Simulation summary

PET-OMat-S (machine-learned potential) gives BaSrZr2O6 (space group Amm2) an atomic volume of 14.9 Å^3/atom. revTPSS gives SnSiGe2 (space group R3m) (-0.8% uniaxial strain along [0001]) an atomic volume of 25.0 Å^3/atom. GGA-PBEsol gives Cd6 S5 Te1 (space group No. 156) an atomic volume of 26.2 Å^3/atom. r²SCAN gives Pd (space group Fm-3m) (+1% uniaxial strain along [111]) an atomic volume of 15.0 Å^3/atom. Measurements on unstrained Pd (Fm-3m) find a volume of 14.71 Å³/atom (diffraction). GGA-PBE predicts that Ag1 F5 Li4 (space group No. 166) has an atomic volume of 9.6 Å^3/atom. EAM (force field) predicts that TaPt3 (space group Pmmn) (-2% biaxial strain in the (001) plane) has an atomic volume of 16.0 Å^3/atom. Measurements on unstrained TaPt3 (Pmmn) find a volume of 15.39 Å³/atom (diffraction). GGA-PBEsol gives PZT 50/50 (Pb2ZrTiO6) (space group No. 99) an atomic volume of 13.5 Å^3/atom. MACE-MPA-0 (machine-learned potential) predicts that Ge1 O7 Sn1 Y2 (space group No. 8) has an atomic volume of 15.4 Å^3/atom. PET-MAD-S 1.6 (machine-learned potential) gives Ge1 O8 Si2 Sn1 (space group No. 44) (+0.5% [010] uniaxial strain) an atomic volume of 9.3 Å^3/atom. r²SCAN gives Au1 B1 S2 (space group No. 156) an atomic volume of 16.2 Å^3/atom. PET-OMAD-S+D3(BJ) (machine-learned potential) predicts that Al5 In1 N6 (space group No. 155) has an atomic volume of 10.4 Å^3/atom. GGA-PBE gives Mo3Si (space group Fm-3m) an atomic volume of 14.9 Å^3/atom. When Mo3Si (Pm-3n) is measured, the volume is 14.58 Å³/atom (diffraction). GGA-PBE gives HfGeSi (space group Fdd2) (at 1.5 GPa) an atomic volume of 16.9 Å^3/atom. PET-MAD-S 1.6 (machine-learned potential) predicts that Ge7 Sn1 (space group No. 8) (P = 2 GPa) has an atomic volume of 23.7 Å^3/atom. SevenNet-l3i5 (machine-learned potential) predicts that C2 Ta1 W1 (space group No. 123) has an atomic volume of 10.9 Å^3/atom. SevenNet-0 (machine-learned potential) predicts that Heusler MnPd2Sb (space group Fm-3m) has an atomic volume of 17.0 Å^3/atom. When it is measured, the volume is 16.48 Å³/atom (diffraction).